Computed values

r2SCAN gives trigonal Au7Ba2Ga12 (No. 147) an average volume per atom of 20.2 Å³/atom.
r2SCAN predicts that tetragonal AlHf5Ru4 (No. 123) has an average volume per atom of 17.2 Å³/atom.
r2SCAN+U predicts that rhombohedral Li2O8SbV3 (No. 166) has an average volume per atom of 10.9 Å³/atom.
r2SCAN gives monoclinic MnNa3Rh2S6 (No. 12) an average volume per atom of 17.9 Å³/atom.
r2SCAN+rVV10 gives tetragonal Br4OU (No. 87) an average volume per atom of 30.3 Å³/atom.
r2SCAN predicts that Ru(TeO3)2 (P21/c) has an average volume per atom of 16.3 Å³/atom.
r2SCAN+rVV10 gives BiSCl (Pnma) an average volume per atom of 26.8 Å³/atom. Experiment gives it a volume of 25.33 Å³/atom (diffraction).
r2SCAN gives monoclinic Fe2Ni5Pd2 (No. 12) an average volume per atom of 11.9 Å³/atom.
r2SCAN+U predicts that cubic CoLa2O6Sc (No. 225) has an average volume per atom of 11.9 Å³/atom.
r2SCAN+rVV10 gives monoclinic Ce2I6Sc (No. 12) an average volume per atom of 38.8 Å³/atom.
r2SCAN predicts that tetragonal FeNb6Pd (No. 139) has an average volume per atom of 16.9 Å³/atom.
r2SCAN+rVV10 gives orthorhombic ClFHg2In2 (No. 26) an average volume per atom of 23.8 Å³/atom.
r2SCAN+rVV10 gives rhombohedral Cl6Li2RbSc (No. 148) an average volume per atom of 26.8 Å³/atom.
r2SCAN+rVV10 gives rhombohedral As3Cd4K (No. 166) an average volume per atom of 25.8 Å³/atom. Experimentally, it has a volume of 25.91 Å³/atom (200 K, diffraction).
r2SCAN gives hexagonal lead chlorophosphate (No. 176) an average volume per atom of 15.2 Å³/atom. Experimentally, Pb5(PO4)3Cl (P63/m) has a volume of 15.14 Å³/atom (diffraction).
r2SCAN+rVV10 predicts that monoclinic Na3Nd2SmTe6 (No. 12) has an average volume per atom of 32.6 Å³/atom.